DFT results

With r2SCAN, we obtain for delafossite copper scandium oxide (R-3m, #166) (remark: without LO-TO splitting) a highest-frequency Γ mode without LO–TO splitting of 700 cm-1.
As measured, NaTiSi2O6 (C2/c) has a highest zone-centre phonon of 1040 cm⁻¹ (polycrystal, 300 K, infrared reflectivity). Calculations on NaTiSi2O6 (P-1) with r²SCAN+U (remark: without LO-TO splitting) yield a highest-frequency Γ mode without LO–TO splitting of 1042 cm-1.
Experiment gives NdMnO3 (Pnma) a highest zone-centre phonon of 606.2 cm⁻¹ (polarized micro-Raman at room temperature). With r²SCAN+U, we obtain for perovskite neodymium manganite (remark: without LO-TO splitting) a highest-frequency Γ mode without LO–TO splitting of 601 cm-1.
With r²SCAN+U, we obtain for cobaltomenite (CoSeO3·2H2O) (remark: without LO-TO splitting) a highest-frequency Γ mode without LO–TO splitting of 3563 cm-1.
With r²SCAN+U, we obtain for Sn2MoO6 (P42/mnm, #136) (remark: has imaginary modes; without LO-TO splitting) a highest-frequency Γ mode without LO–TO splitting of 764 cm-1.
With r2SCAN, we obtain for LiSr2(CN2)Br3 (Fd-3m, #227) (remark: without LO-TO splitting) a highest-frequency Γ mode without LO–TO splitting of 2144 cm-1.
With r2SCAN, we obtain for Ag3BiO4 (P-43n, #218) (remark: has imaginary modes; without LO-TO splitting) a highest-frequency Γ mode without LO–TO splitting of 413 cm-1.
Calculations on MgNi2Sn (Fm-3m, #225) with r2SCAN (remark: without LO-TO splitting) yield a highest-frequency Γ mode without LO–TO splitting of 289 cm-1.
Calculations on Na2LiAlP2 (Cmce, #64) with r2SCAN (remark: without LO-TO splitting) yield a highest-frequency Γ mode without LO–TO splitting of 462 cm-1.
Calculations on HfAuIn (F-43m) with r2SCAN (remark: without LO-TO splitting) yield a highest-frequency Γ mode without LO–TO splitting of 161 cm-1.
With r2SCAN, we obtain for BaAuO2 (C2/m, #12) (remark: without LO-TO splitting) a highest-frequency Γ mode without LO–TO splitting of 593 cm-1.
With r2SCAN, we obtain for ZrGeF6 (Fm-3m, #225) (remark: has imaginary modes; without LO-TO splitting) a highest-frequency Γ mode without LO–TO splitting of 614 cm-1.
Calculations on Fe3(BO3)F3 (P63/m, #176) with r²SCAN+U (remark: without LO-TO splitting) yield a highest-frequency Γ mode without LO–TO splitting of 1305 cm-1.
With r2SCAN, we obtain for layered hexagonal MgMoN2 (remark: without LO-TO splitting) a highest-frequency Γ mode without LO–TO splitting of 793 cm-1.
Calculations on Fe3B2 (P4/mbm) with r2SCAN (remark: without LO-TO splitting) yield a highest-frequency Γ mode without LO–TO splitting of 739 cm-1.
With r2SCAN, we obtain for AgMgRuF6 (P-31c, #163) (remark: without LO-TO splitting) a highest-frequency Γ mode without LO–TO splitting of 559 cm-1.